Calculated properties

RhIr2Al4 (R-3m); hybrid DFT (HSE06); ΔHf -1.07 eV atom⁻¹
Zn4InGaO7 (P63/mmc), +3% uniaxial strain along [1-100], other dimensions held; PET-OMat-S (machine-learned potential); strain energy 6.976 meV atom⁻¹; stress along the uniaxial loading direction (positive for tension) 5.920 GPa
InGa2BP4 (R3m), +0.5% biaxial strain in the (0001) plane; HISS; mean atomic volume 19.2 Å^3/atom
SrCu4Ag (R3m); MACE-MPA-0 (machine-learned potential); mean atomic volume 17.6 Å^3/atom
ZrAuCu4 (F-43m), -0.8% biaxial strain in the (111) plane; r²SCAN+SOC; DOS near EF (about ±0.2 eV) 0.533 states/eV per atom; strain energy 1.703 meV atom⁻¹; avg. in-plane stress (+ = tension) -2.512 GPa
KTe (Pbam); PET-MAD-S 1.6 (machine-learned potential); mean atomic volume 35.7 Å^3/atom [measured: KTe (P63/mmc): volume = 42.70 Å³/atom (diffraction)]
K2AuH5 (I4mm); DFT (PBEsol); calculated minimum vertical band gap 1.675 eV
Hf6NiSb2 (P-62m); DFT (PBEsol) (remark: without LO-TO splitting); highest Γ-point phonon frequency 224 1/cm
LiRuF6 (P312); DFT (r2SCAN); lowest zone-center optical phonon frequency (negative if imaginary) 127.1 1/cm
MgTi2Ir3 (P4/mmm); DFT (r2SCAN); DOS near EF (about ±0.2 eV) 0.521 states/eV per atom
CdI2-type SiS2 (P-3m1); r²SCAN+D3(BJ); lowest zone-center optical phonon frequency (negative if imaginary) 241.3 1/cm; average lattice thermal conductivity at 300 K 25.66 W m⁻¹ K⁻¹; phonon thermal conductivity κph in the plane normal to c at 300 K 37.14 W m⁻¹ K⁻¹; phonon thermal conductivity along the c-axis at 300 K 2.703 W m⁻¹ K⁻¹; average lattice thermal conductivity of the isotopically pure crystal at 300 K 26.03 W m⁻¹ K⁻¹
InAl2PAs2 (Imm2), at 4 GPa; DFT (PBEsol); mean atomic volume 22.4 Å^3/atom